First-principles data

## WMoTe4 [P-6m2], neutral H interstitial, 24-atom cell, from the pure elements
PBE+D3(BJ) results
energy of formation: 0.52 eV

## Mo1 Se4 Te4 W3 [P3m1, #156], neutral W antisite on the Te site (WTe) (site 2 of 4), 36 atoms/cell
optB88-vdW results
remark: doubtful
M_tot per cell: 0.002 μB

## MnNiSeTe [P3m1]
PBEsol results
D(E) averaged from about 0.4 eV below to about 0.4 eV above E_F: 0.590 states/eV per atom
degree of spin polarisation around E_F: 13.02 %
highest spin moment of any atom: 3.652 μB

## ThPt2Si2 [P4/nmm], (100) surface, 6.4 Å film
r2SCAN+SOC results
work function Φ: 4.18 eV

## Al2 Si2 Sr1 [P-3m1, #164], (11-20)-oriented surface, film 10.4 angstroms in thickness
PBE+D3 results
electron affinity (EA): 3.46 eV

## Be2 Ga1 Ti3 [P-3m1, #164], (10-10)-oriented surface, film 7.3 angstroms in thickness
r2SCAN results
remark: doubtful: it includes the strain energy of another functional's geometry
surface energy per unit area: 2.19 J/m²

## NiFe [P-6m2]
LDA results
total magnetic moment per atom: 1.45 μB/atom
expt.: Fe0.5Ni0.5 (alloy, Fm-3m): saturation moment per atom 1.69 μB (experimental value quoted from Swartzendruber et al.)

## Ge1 O14 P4 Sn1 [P1, #1], Si at the P position (SiP) (site 3 of 4), 12.5% Si-doped
PBE results
M_tot per cell: 1 μB
highest spin moment of any atom: 0.132 μB

## Al2 C6 Ta7 Ti1 [P3m1, #156], N at the C position (NC) (site 2 of 6), 5.56% N-doped
r2SCAN results
a: 3.119 angstrom
c-axis length: 24.14 angstrom
mean dopant–neighbour distance over the 6 closest atoms: 2.214 angstrom
ΔV_atom/V_atom: -0.094 %

## Hf1 N2 Ti1 [P-3m1, #164], (10-10)-oriented surface, film 5.3 angstroms in thickness
PBE results
remark: doubtful: it includes the strain energy of another functional's geometry
surface energy per unit area: 1.53 J/m²

## In2PAs [Cm], Sn substituting for In (site 6 of 6), 16.7% Sn
PBE results
a: 22.45 angstrom
b lattice parameter: 4.348 angstrom
c-axis length: 7.488 angstrom
mean dopant–neighbour distance over the 4 closest atoms: 2.672 angstrom
ΔV_atom/V_atom: 2.535 %

## Re1 Si4 V1 [C2/m, #12], (100)-oriented surface, film 3.9 angstroms in thickness
PBE results
D(E) averaged from about 0.2 eV below to about 0.2 eV above E_F: 1.394 states/eV per atom

## rutile SnO2, (001)-oriented surface, film 6.5 angstroms in thickness
MACE-MPA-0 (machine-learned potential) results
surface energy per unit area: 1.67 J/m²

## Hf1 Nb1 S4 [P-3m1, #164], neutral S vacancy defect (VS) (next to 3 Hf), 24-atom cell, chemical potentials of the pure elements
rev-vdW-DF2 results
energy of formation: 4.17 eV

## In1 N2 Sc1 [P4/mmm, #123], (110)-oriented surface, film 11.4 angstroms in thickness
HSE06 results
calculated minimum direct band gap: 1.634 eV

## Al9 Ba1 Sr4 [R-3m, #166]
PBE+D3 results
D(E) averaged from about 0.4 eV below to about 0.4 eV above E_F: 0.484 states/eV per atom

## In2O3 [R3m], Ce substituting for In (5-fold site), 1 in 14
PET-OMat-S+D3(BJ) (machine-learned potential) results
ΔE_sub: -4.10 eV

## S1 Se2 Th1 [Pm, #6]
mBJ results
calculated VBM–CBM gap: 1.70 eV

## Al1 Ga2 In3 N6 [P31m, #157]
rSCAN results
CBM effective mass: 0.13 m0

## Cd2Zn2SiGeS8 [C2/m], Sb substituting for Ge, 1 in 4
r2SCAN results
remark: doubtful: the moment doesn't fit the electron count, so bands are partly filled on this k-mesh
M_tot per cell: 0.750 μB
highest spin moment of any atom: 0.099 μB

## Co1 Te2 Zn1 [P-3m1, #164], (10-10)-oriented surface, film 14.5 angstroms in thickness
PBEsol results
D(E) averaged from about 0.2 eV below to about 0.2 eV above E_F: 0.599 states/eV per atom

## InGaN2, (11-20) film, about 8 Å thick (on the ordered crystal's own axes), with Al for the outermost In
PBE0@PBE results
electron affinity (EA): 3.88 eV

## orthorhombic PtGe, (010)-oriented surface, film 5.5 angstroms in thickness
PBEsol results
D(E) averaged from about 0.2 eV below to about 0.2 eV above E_F: 0.485 states/eV per atom

## fluorite-type NiSi2, (111)-oriented surface, film 18.7 angstroms in thickness
optB88-vdW results
work function Φ: 4.74 eV
expt.: NiSi2 (Fm-3m): work function 5.03 eV

## Hg1 Mg1 S2 [R3m, #160], (11-20)-oriented surface, film 8.1 angstroms in thickness
HSE06@PBE results
calculated minimum direct band gap: 2.715 eV

## In [I4/mmm, #139], (001)-oriented surface, film 11.2 angstroms in thickness
r2SCAN results
work function Φ: 4.10 eV
expt.: In (tetragonal, In type, I4/mmm): work function 4.08 eV

## rock salt YBi, (001)-oriented surface, film 12.7 angstroms in thickness
RPBE results
remark: doubtful: it includes the strain energy of another functional's geometry
surface energy per unit area: 0.37 J/m²

## CsYCdSe3 [Cmcm]
PBE results
E_f: -1.38 eV atom⁻¹

## Au1 In2 [Fm-3m, #225], (110)-oriented surface, film 9.5 angstroms in thickness
PBE results
D(E) averaged from about 0.2 eV below to about 0.2 eV above E_F: 0.397 states/eV per atom

## CoCrSi2 [P21], (001) surface, 9.1 Å film
PBE results
surface energy per unit area: 2.10 J/m²

## 3R-WS2, freestanding sheet, 1L
PBE+D3(BJ) results
electron affinity (EA): 3.73 eV

## Hg1 Mg3 S3 Se1 [P3m1, #156], (11-20)-oriented surface, film 4.1 angstroms in thickness
WC results
remark: doubtful: it includes the strain energy of another functional's geometry
surface energy per unit area: 0.36 J/m²